Calculations on rhombohedral ordered GaSe0.5S0.5 (space group R3m) with rev-vdW-DF2 (remark: without LO-TO splitting) yield an ω_max(Γ) of 327 cm-1. Experimentally, GaSe0.5S0.5 (alloy, layered hexagonal, P63/mmc) has a highest zone-centre phonon of 340 cm⁻¹ (Raman spectroscopy).
With PBE, we obtain for rock-salt potassium bromide (at a pressure of 3 GPa) (remark: without LO-TO splitting) an ω_max(Γ) of 142 cm-1. Measurements on KBr (Fm-3m) find a highest zone-centre phonon of 115 cm⁻¹ (film, far-infrared transmission).
With PBEsol, we obtain for cubic YMg (space group Pm-3m) (at the lattice parameters of YZn) (remark: without LO-TO splitting) an ω_max(Γ) of 288 cm-1.
With r2SCAN, we obtain for L12 YIn3 ((001) biaxial strain, ε = +1%) (remark: without LO-TO splitting) an ω_max(Γ) of 162 cm-1.
With PET-MAD-S 1.6 (machine-learned potential), we obtain for tetragonal NbMo3 (space group P4/mmm) (remark: without LO-TO splitting) an ω_max(Γ) of 228 cm-1.
With PBEsol, we obtain for antiperovskite Ca3NTl (remark: without LO-TO splitting) an ω_max(Γ) of 283 cm-1.
Calculations on rhombohedral ordered In0.5Ga0.5N (space group R3m) with PBEsol (remark: without LO-TO splitting) yield an ω_max(Γ) of 647 cm-1.
Calculations on trigonal Hf2TiC3 (space group P-3m1) with PBEsol (remark: without LO-TO splitting) yield an ω_max(Γ) of 681 cm-1.
Calculations on tetragonal ordered In0.5Sc0.5N (space group P-4m2) (at the lattice parameters of InGaN2) with PBEsol (remark: without LO-TO splitting) yield an ω_max(Γ) of 678 cm-1.
Calculations on Li2RhAl (space group F-43m) with LDA (remark: without LO-TO splitting) yield an ω_max(Γ) of 458 cm-1.
Calculations on tetragonal TiTaAl2 (space group P4/mmm) with PBE (remark: without LO-TO splitting) yield an ω_max(Γ) of 304 cm-1.
Calculations on rhombohedral potassium metaantimonate (space group R-3) with PBEsol (remark: without LO-TO splitting) yield an ω_max(Γ) of 635 cm-1.
Calculations on cubic Sr3NSb (space group Pm-3m) (at the lattice parameters of Ca3NSb) with PET-OMAD-S (machine-learned potential) (remark: without LO-TO splitting) yield an ω_max(Γ) of 332 cm-1.
Calculations on L12 TiPd3 (at the lattice parameters of TiZn3) with PBEsol (remark: without LO-TO splitting) yield an ω_max(Γ) of 225 cm-1.
Calculations on CaCl2 (space group Fm-3m) with PBEsol (remark: without LO-TO splitting) yield an ω_max(Γ) of 194 cm-1.
With r2SCAN, we obtain for fluorite-type AuGa2 (remark: without LO-TO splitting) an ω_max(Γ) of 149 cm-1.
With r2SCAN, we obtain for AuCu2In (space group P3m1) (remark: without LO-TO splitting) an ω_max(Γ) of 219 cm-1.
With PBEsol, we obtain for HfSiTe (space group P4/nmm) (remark: without LO-TO splitting) an ω_max(Γ) of 322 cm-1.
Calculations on rhombohedral TiMoC (space group R3m) with MACE-MPA-0 (machine-learned potential) (remark: without LO-TO splitting) yield an ω_max(Γ) of 502 cm-1.
Calculations on Zr4Al2CN (space group P-3m1) with PET-MAD-S 1.6 (machine-learned potential) (remark: without LO-TO splitting) yield an ω_max(Γ) of 585 cm-1.
Calculations on MoSi2-type Ti2Pd with MACE-MPA-0 (machine-learned potential) (remark: without LO-TO splitting) yield an ω_max(Γ) of 322 cm-1.
With PBEsol, we obtain for MgHgZnTe3 (space group P3m1) (remark: without LO-TO splitting) an ω_max(Γ) of 264 cm-1.
Calculations on rhombohedral ordered Ge0.125Si0.875 (space group R3m) with PET-OMAD-S (machine-learned potential) (remark: without LO-TO splitting) yield an ω_max(Γ) of 498 cm-1.
With PBE, we obtain for rock-salt LiCl (space group Fm-3m) (at 7.5 GPa) (remark: without LO-TO splitting) an ω_max(Γ) of 281 cm-1. Measurements on LiCl (Fm-3m) find a highest zone-centre phonon of 201 cm⁻¹ (film, far-infrared transmission).
With SevenNet-0 (machine-learned potential), we obtain for trigonal Zr2HfCN2 (space group P-3m1) (remark: without LO-TO splitting) an ω_max(Γ) of 530 cm-1.
With PBEsol, we obtain for cubic YPd2Sn (space group Fm-3m) (remark: without LO-TO splitting) an ω_max(Γ) of 174 cm-1.
Calculations on cubic TaWMo2 (space group Fm-3m) with PBE (remark: without LO-TO splitting) yield an ω_max(Γ) of 229 cm-1.
Calculations on B11 TiAg with PET-OMAD-S (machine-learned potential) (remark: without LO-TO splitting) yield an ω_max(Γ) of 287 cm-1.
Calculations on 2H-silicon (shear strain of +0.75% between the [1-100] and [11-20] directions) with PET-MAD-S 1.6 (machine-learned potential) (remark: without LO-TO splitting) yield an ω_max(Γ) of 508 cm-1. Experiment gives unstrained Si (4-layer polytype, P63/mmc) a highest zone-centre phonon of 516 cm⁻¹ (powder, Raman at room temperature).
Calculations on cubic strontium fluoride (at a pressure of 12 GPa) with PBE (remark: without LO-TO splitting) yield an ω_max(Γ) of 337 cm-1. Experiment gives SrF2 (fluorite, Fm-3m) at ambient pressure a highest zone-centre phonon of 383 cm⁻¹ (300 K).
Calculations on BeCdSSe (space group P3m1) (-3.6% biaxial strain in the (0001) plane) with PBEsol (remark: without LO-TO splitting) yield an ω_max(Γ) of 523 cm-1.
Calculations on KSnP (space group P63mc) with PET-OMAD-S+D3(BJ) (machine-learned potential) (remark: without LO-TO splitting) yield an ω_max(Γ) of 314 cm-1.